alpha-cristobalite SiO<sub>2</sub> (001), slab thickness = 5.3 Å by PBEsol => ionization potential 7.61 eV [observed: SiO2 (amorphous): ionisation energy = 9.4 eV]
BiSbSTe<sub>2</sub>, two-dimensional (2D) nanosheet by PBEsol => ionization potential 5.29 eV
H<sub>2</sub>P<sub>2</sub>ZrO<sub>6</sub> [P-3m1], two-dimensional (2D) nanosheet, layer count 1 by rVV10 => ionization potential 6.64 eV
PbSiN2 [P3m1], sheet, 1 layer by PBE+D3 (remark: doubtful) => ionization potential 5.87 eV
YSc2AlN4 [R3m], (11-20) surface, 7.9 Å film by LDA => ionization potential 3.48 eV
zinc-blende AlAs [F-43m], (110) surface, 8.0 Å film by HSEsol => ionization potential 5.89 eV [observed: AlAs (F-43m): ionisation energy = 6 eV]
GeBi<sub>2</sub>S<sub>2</sub>Te<sub>2</sub> [R3m], two-dimensional (2D) nanosheet, 2L by PBE (remark: doubtful) => ionization potential 5.53 eV
InGaSe<sub>2</sub> [P6<sub>3</sub>mc], two-dimensional (2D) nanosheet, 4L by HSE06@PBE (remark: doubtful) => ionization potential 5.96 eV
TiSiO<sub>4</sub> (100) [Cmmm], slab thickness = 12.6 Å by PBEsol => ionization potential 7.60 eV
Ta<sub>2</sub>O<sub>5</sub> (010) [Cmmm], slab thickness = 13.1 Å by PBE => ionization potential 5.61 eV
Cd₃SSeTe [Cm], (010) surface plane, 8.7-Å-thick slab by AM05 => ionization potential 5.67 eV
Ge<sub>4</sub>SeS<sub>3</sub>, two-dimensional (2D) nanosheet by PBEsol => ionization potential 4.47 eV
Sb<sub>2</sub>Se<sub>3</sub> [Pnma], two-dimensional (2D) nanosheet, layer count 1 by HSE06@PBE => ionization potential 5.45 eV [observed: Sb2Se3 (orthorhombic, Pbnm setting, Pnma): ionisation energy = 5.13 eV ((100) face, XPS valence band edge and secondary electron cut-off)]
CdSnO<sub>3</sub> (001) [C2/m], slab thickness = 7.0 Å by PBE => ionization potential 7.66 eV
InAlAsSb [P3m1], (11-20) surface, 4.3 Å film by LDA => ionization potential 5.51 eV
wurtzite-derived ZnSiN<sub>2</sub> (100), slab thickness = 7.9 Å by PBE+D3(BJ) => ionization potential 5.38 eV
MgZnSSe (11-20) [P3m1], slab thickness = 4.0 Å by HSE06@PBE => ionization potential 7.14 eV
CsRbFCl (110) [P4mm], slab thickness = 12.6 Å by PBE => ionization potential 5.79 eV
VGe<sub>2</sub>Sb (11-20) [R3m], slab thickness = 3.6 Å by PBE => ionization potential 4.70 eV
1T-HfSe<sub>2</sub>, two-dimensional (2D) nanosheet, 2L by LDA => ionization potential 5.75 eV
HfSn<sub>3</sub>S<sub>8</sub>, two-dimensional (2D) nanosheet by r2SCAN => ionization potential 7.08 eV
PbSnSe<sub>2</sub> (11-20) [R-3m], slab thickness = 8.7 Å by PBE => ionization potential 4.56 eV
zinc-blende ZnS (110) [F-43m], slab thickness = 7.7 Å by PBE => ionization potential 6.09 eV [observed: ionisation energy = 7.5 eV ((110) face, photoemission)]
rock-salt LiF (001), slab thickness = 16.0 Å by HSE06@PBE => ionization potential 9.45 eV [observed: LiF (Fm-3m): ionisation energy = 12 eV (approximate value, top of F 2p valence band)]
Ga<sub>2</sub>AlN<sub>3</sub> (11-20) [P3m1], slab thickness = 4.7 Å by LDA => ionization potential 5.64 eV
β-Ga<sub>2</sub>O<sub>3</sub> (100), slab thickness = 6.1 Å by r2SCAN => ionization potential 7.42 eV
chalcopyrite CuGaSe<sub>2</sub> (110), slab thickness = 4.0 Å by PBE => ionization potential 5.57 eV
CdZnCl<sub>4</sub> [C2/m], two-dimensional (2D) nanosheet, 2L by LDA => ionization potential 7.98 eV
HfZrSeS5, sheet by HSEsol => ionization potential 6.36 eV
Ga<sub>2</sub>AsP (010) [Cm], slab thickness = 5.9 Å by LDA => ionization potential 5.67 eV
4H-GaSe, two-dimensional (2D) nanosheet, 2L by PBE+D3(BJ) => ionization potential 5.46 eV [observed: GaSe (phase not stated): ionisation energy = 5.4 eV]
hexagonal-diamond Ge [P63/mmc], (11-20) surface, 10.0 Å film, hydrogen-capped by PBEsol => ionization potential 4.46 eV